## CaB₂C₆ [No. 65]
r2SCAN meta-GGA results
magnetic moment: 0.00 μB/atom

## SrNiH₃ [No. 221]
r2SCAN meta-GGA results
formation energy: -0.46 eV/atom

## NdZnAsO [No. 129]
HSE06 hybrid DFT results
remark: 4f levels left out
theoretical least direct gap: 1.61 eV
observed: band gap = 1.9 eV (optical)

## Ti₃Nb₂MoB₄ [No. 38]
r2SCAN meta-GGA results
density: 6.57 g/cm³
energy above competing phases: 32 meV/atom
cohesive energy: 6.43 eV/atom
states at Fermi level: 0.55 per eV per atom

## Gd3InO6 [Ia-3]
HSE06 hybrid DFT results
largest atomic moment: 6.87 μB
magnetisation: 0.00 T
lead of parallel spins over the best other order: -3 meV per magnetic atom

## RbCu₂I₃ [No. 63]
HSE06 hybrid DFT results
theoretical least direct gap: 3.59 eV
theoretical band gap with spin-orbit coupling: 3.38 eV

## ScAl₂CON [No. 166]
r2SCAN meta-GGA results
theoretical gap's slope with the logarithm of the volume: -2.69 eV
gap's slope with pressure: 14.1 meV per GPa
theoretical least direct gap's slope with the logarithm of the volume: -4.05 eV

## HfZrN₂ [No. 166]
r2SCAN meta-GGA results
volume: 11.8 Å³/atom

## LiMnO₂ [No. 59]
r2SCAN+U results
shear modulus: 76 GPa
Young's modulus: 187 GPa

## HfZr₃C₄ [No. 221]
r2SCAN meta-GGA results
volume: 12.9 Å³/atom

## MnCoRhGa [No. 216]
r2SCAN meta-GGA results
density: 9.14 g/cm³
energy above competing phases: 42 meV/atom
cohesive energy: 4.49 eV/atom
states at Fermi level: 0.31 per eV per atom

## TiPN₃ [No. 15], (1 1 0) surface
r2SCAN meta-GGA results
surface energy: 1.26 J/m2

## Sr₆Co₃RuO₁₂ [No. 155], transition: Néel
HSE06 fit to orders results
Curie-Weiss temperature by the fit to orders in HSE06: -8 K

## CaCu5-type ThNi₅, (101̄1) surface
r2SCAN meta-GGA results
surface energy: 2.19 J/m2

## CoOF [No. 4]
r2SCAN+U results
formation energy: -1.58 eV/atom

## CdCrO(AsO₄) [No. 15]
r2SCAN+U results
magnetic moment: 0.00 μB/atom